At the rev-vdW-DF2 level, Hf2TiS2Se4 (C2/m, #12) shows a volume of 23 Å³/atom.
At the HSE06 hybrid DFT level, BaPtInSn2 (Imm2, #44) (+1.6% biaxial strain in the (001) plane) shows a volume of 27 Å³/atom.
According to r²SCAN+SOC, Ag4LiI5 (R-3m, #166) has a volume of 29 Å³/atom.
At the HSE06 hybrid DFT level, Ba3CaBe2N4 (Amm2, #38) shows a volume of 19 Å³/atom.
According to EAM (force field), Au3Al (Imm2, #44) (remark: doubtful: it relaxed to a cell whose proportions differ from the given one's by over 8%) has a volume of 17 Å³/atom.
At the optB88-vdW level, B11 TiCu (-1.5% biaxial strain in the (110) plane) shows a volume of 14 Å³/atom. Experiment gives unstrained TiCu (P4/nmm) a volume of 14.22 Å³/atom (diffraction).
At the DFT (PBEsol) level, In3Al4P6As (R3m, #160) shows a volume of 23 Å³/atom.
According to PET-OMAD-S (machine-learned potential), SnGe3 (P-4m2) (+1% biaxial strain in the (001) plane) has a volume of 26 Å³/atom.
At the r2SCAN meta-GGA level, CaF2-type PtAl2 (-2.4% uniaxial strain along [111]) shows a volume of 17 Å³/atom. In the lab, unstrained PtAl2 (Fm-3m) shows a volume of 17.20 Å³/atom (diffraction).
At the MACE-MPA-0 (machine-learned potential) level, HgAlSe (P-6m2, #187) shows a volume of 31 Å³/atom.
According to DFT-LDA, TaNbN (P4/nmm, #129) has a volume of 13 Å³/atom.
According to r2SCAN meta-GGA, Pd3Al (I4/mmm, #139) has a volume of 15 Å³/atom.
At the DFT (PBEsol) level, Mg3V2O8 (Cmce, #64) (-0.5% biaxial strain in the (001) plane) shows a volume of 11 Å³/atom.
At the r2SCAN meta-GGA level, Ruddlesden-Popper Ba2SnO4 (I4/mmm) shows a volume of 16 Å³/atom. In the lab, it shows a volume of 16.17 Å³/atom (diffraction).
At the rev-vdW-DF2 level, ZrHfSe2Te2 (P2/m) shows a volume of 28 Å³/atom.
At the HSE06 hybrid DFT level, CsInBr2 (R-3m) (+0.75% biaxial strain in the (0001) plane) shows a volume of 44 Å³/atom.
At the r2SCAN meta-GGA level, Ga4PAsSb2 (P3m1, #156) shows a volume of 25 Å³/atom.
At the r²SCAN+D3(BJ)-ATM level, Ag2ZnSiSe2S2 (C2, #5) shows a volume of 22 Å³/atom.
At the MACE-MPA-0+D3(BJ) (machine-learned potential) level, C4N6 (Cmce, #64) (at 6 GPa) (remark: doubtful: it relaxed to a cell whose proportions differ from the given one's by over 8%) shows a volume of 12 Å³/atom. Measurements on C4N6 (Cmce) at ambient pressure find a volume of 14.21 Å³/atom (150 K, diffraction).
At the HSE06 hybrid DFT level, InBiSe2 (R3m, #160) shows a volume of 30 Å³/atom.
At the optB88-vdW level, HfZrS3Te (P3m1, #156) (+1.5% biaxial strain in the (0001) plane) shows a volume of 25 Å³/atom.
According to HSE06 hybrid DFT, SrHfV2O8 (C2/m) has a volume of 16 Å³/atom.
According to HSE06 hybrid DFT, SrZnS2O8 (P-3m1, #164) has a volume of 13 Å³/atom.
According to DFT (PBEsol), CaCd2As2 (I4/mmm) has a volume of 23 Å³/atom. Experiment gives CaCd2As2 (P-3m1) a volume of 23.99 Å³/atom (diffraction).
At the HSE06 hybrid DFT level, BeZn2Ge3As6 (C2, #5) shows a volume of 22 Å³/atom.
According to DFT (PBEsol), C11b Ti2Pd has a volume of 16 Å³/atom. Experiment gives it a volume of 16.00 Å³/atom (diffraction).
At the DFT-LDA level, TaS2 (R-3m, #166) shows a volume of 19 Å³/atom. Experiment gives TaS2 (Fmm2) a volume of 35.06 Å³/atom (diffraction).
According to r2SCAN meta-GGA, AuSbSe2 (R-3m, #166) has a volume of 23 Å³/atom.
At the r²SCAN+D3(BJ) level, Ta2CSi (Pmc21, #26) shows a volume of 14 Å³/atom.
According to N12, Pt7Ni (Fm-3m, #225) has a volume of 15 Å³/atom.
At the HSE06 hybrid DFT level, KInO2 (P63/mmc, #194) shows a volume of 14 Å³/atom.
At the DFT (PBEsol) level, In3Al3P5N (P3m1, #156) shows a volume of 21 Å³/atom.